DFT results

* SrMg5Bi4 (space group P-3m1): HSE calculated direct gap Eg^dir 0.67 eV, calculated E_gap with SO coupling 0.00 eV
* ZnPdMg6 (space group I4/mmm): r²SCAN interband part of Im ε(ω) at a photon energy of 0.5 eV 61, interband part of Im ε(ω) at a photon energy of 0.75 eV 34, interband part of Im ε(ω) at a photon energy of 1 eV 50, interband part of Im ε(ω) at a photon energy of 1.25 eV 44, interband part of Im ε(ω) at a photon energy of 1.5 eV 29, interband part of Im ε(ω) at a photon energy of 2 eV 18
* Cs5As2Cl2 (space group Cmce): r²SCAN+rVV10 ΔEf -1.4 eV/atom
* zinc-blende GaP (space group F-43m): r²SCAN compression modulus 88 GPa [measured: bulk modulus = 88.7 GPa]
* FeZrGe2 (space group P4/nmm): r²SCAN volume per atom 17 Å^3/atom
* IrAsTe4 (space group P2/m): r²SCAN+rVV10 interband part of Im ε(ω) at a photon energy of 0.5 eV 41, interband part of Im ε(ω) at a photon energy of 0.75 eV 20, interband part of Im ε(ω) at a photon energy of 1 eV 26, interband part of Im ε(ω) at a photon energy of 1.25 eV 21, interband part of Im ε(ω) at a photon energy of 1.5 eV 21, interband part of Im ε(ω) at a photon energy of 2 eV 31
* Al4MnHgSe8 (space group P-4): r²SCAN+rVV10 shifted to the HSE06 gap index of refraction at 589 nm for light polarized perpendicular to the c-axis 2.59, refractive index at 589 nm for light polarized along c 2.55
* GaZnAuAg2 (space group P21/m): r²SCAN average Bader charge of Ag -0.08 e, average Bader charge of Au -0.60 e, average Bader charge of Zn 0.39 e, average Bader charge of Ga 0.37 e
* Ga3Rh2Mg3 (space group Cmcm): r²SCAN electric field gradient Vzz at Rh -3.37 ×10²¹ V/m², ηQ(Rh) 0.19
* CrLa6Ge2S14 (space group P1): r²SCAN largest local spin moment inside an integration sphere 3.37 μB
* Ba4AsSe2I (space group P2/m): r²SCAN+rVV10 energy offset between the first and second valence bands 0.18 eV
* BaTi8O16 (space group I-4): r²SCAN+U energy above the ground-state hull 4 meV atom⁻¹, mass per unit volume 4.20 g/cm^3